First-principles data

With r2SCAN, we obtain for Cu2TiO4 [P-1] a formation energy of -1.77 eV atom⁻¹.
Calculations on Bi2O3 [I2_13] with G0W0 with spin-orbit coupling yield a theoretical band gap of 2.61 eV. In the lab, Bi2O3 (α, monoclinic, P21/c) shows a band gap of 2.85 eV.
Calculations on Ti5WB9 [Cmcm] with r2SCAN yield a bulk modulus of 265 GPa.
With HSE06+D3, we obtain for CuSnP [Pnma] a theoretical band gap of 0.00 eV.
Calculations on BaCuGaP2 [P2_1/c] with HSE06 yield a theoretical band gap of 0.78 eV.
With r2SCAN+U, we obtain for Sr3Cu2WO9 [P-3m1] a formation energy of -2.19 eV atom⁻¹.
Calculations on TiV2O4 [P-3m1] with r2SCAN yield a volume per atom of 11.3 A^3/atom.
Calculations on Ca3Lu2CrFe4C10 [Amm2] with PBEsol yield a max. atomic moment of 0.96 μ_B, a μ_0M_s of 0.00 T, a magnitude of the spin polarization at the Fermi level of 0.00 % and an energy of the lowest non-ferromagnetic order relative to the ferromagnetic state of -13 meV per magnetic atom.
With r2SCAN+rVV10, we obtain for HfO2 [P2_1/m] a formation energy of -3.83 eV atom⁻¹. Measurements on HfO2 (phase not stated) find a formation enthalpy of -1145 kJ/mol (298 K).
Calculations on Co2B [I4/mcm] with r2SCAN yield a max. atomic moment of 1.43 μ_B, a magnitude of the spin polarization at the Fermi level of 47 % and an energy of the lowest non-ferromagnetic order relative to the ferromagnetic state of 46 meV per magnetic atom. Experimentally, it has an ordered moment of 0.8 μB (tetragonal CuAl2-type, for Co).
Calculations on ZnBe2Se3 [Pna2_1] with r2SCAN+rVV10 yield a theoretical band gap of 3.44 eV.
With r2SCAN, we obtain for NbPO5 [Ima2] a volume per atom of 11.1 A^3/atom. Experiment gives NbPO5 (P4/n) a volume of 11.97 Å³/atom (diffraction).
With r2SCAN, we obtain for Y2BeO4 [Pnma] a theoretical band gap of 4.74 eV.
Calculations on STAS (Sr3Al3TaSi2O14) with HSE06 yield a theoretical minimum direct energy gap of 6.46 eV.
Calculations on Cu2MgIn2S5 [Cm] with AMSET (on r2SCAN's bands) yield a μ_e in the photovoltaic cell of 515.1 cm²/Vs and a hole mobility in the cell of 40.0 cm²/Vs.
With r2SCAN+rVV10, we obtain for Ti2VTeSe4 [P-1] a formation energy of -1.12 eV atom⁻¹.